With DFT (PBE), we obtain for AuSbSn₈ (space group C222) (at p = 4 GPa) a V/N of 26.3 Å3/atom. Calculations on beta-O₇V₂Zn₂ (space group C2/m) (at p = 3 GPa) with CHGNet 0.3.0+D3(BJ) (machine-learned potential) yield a V/N of 11.9 Å3/atom. Measurements on O7V2Zn2 (C2/m) at ambient pressure find a volume of 12.71 Å³/atom (diffraction). Calculations on ReMoO6 (space group P4/mmm) (-1% biaxial strain in the (001) plane) with DFT (PBEsol) yield a V/N of 13.2 Å3/atom. With DFT (PBE), we obtain for ordered Hg₀.₂₅Zn₀.₇₅S (space group Cm) a V/N of 22.2 Å3/atom. Calculations on Cr4MnFeB4 (space group P4/m) with CHGNet 0.3.0 (machine-learned potential) yield a V/N of 8.8 Å3/atom. Calculations on Al₅InN₃P₃ (space group P3m1) with DFT (PBE) yield a V/N of 16.0 Å3/atom. With rigid-ion Morse (force field), we obtain for MgO₃Si (space group C2/m) (+3% equibiaxial strain in (001)) a V/N of 10.6 Å3/atom. In experiments on unstrained MgO3Si (Pbca), the volume is 10.39 Å³/atom (diffraction). Calculations on GeOP₄SeSi₃ (space group P1) with DFT (PBE) yield a V/N of 20.8 Å3/atom. Calculations on ZnCd5Te6 (space group P31m) with Stillinger-Weber (force field) yield a V/N of 33.0 Å3/atom. Calculations on Cu₉LaMg₂ (space group P6₃/mmc) with DFT-LDA yield a V/N of 14.0 Å3/atom. With MACE-MPA-0 (machine-learned potential), we obtain for AlAuNi₂Sb₂ (space group R3m) (-2.4% equibiaxial strain in (0001)) a V/N of 18.0 Å3/atom. With DFT (PBEsol), we obtain for BrSbSn₂ (space group P6̄m2) a V/N of 30.8 Å3/atom. Calculations on ordered Al₀.₇₅Ga₀.₂₅Sb (space group P4̄3m) (at p = 3 GPa) with DFT (PBE) yield a V/N of 28.6 Å3/atom. With DFT-LDA, we obtain for GeSi2O6 (space group C222) (at 3 GPa) a V/N of 13.7 Å3/atom. With DFT (PBEsol), we obtain for Mo3Ti (space group Pm-3n) a V/N of 15.5 Å3/atom. With PET-OMAD-S (machine-learned potential), we obtain for PtRu₅ (space group P6̄m2) a V/N of 13.6 Å3/atom.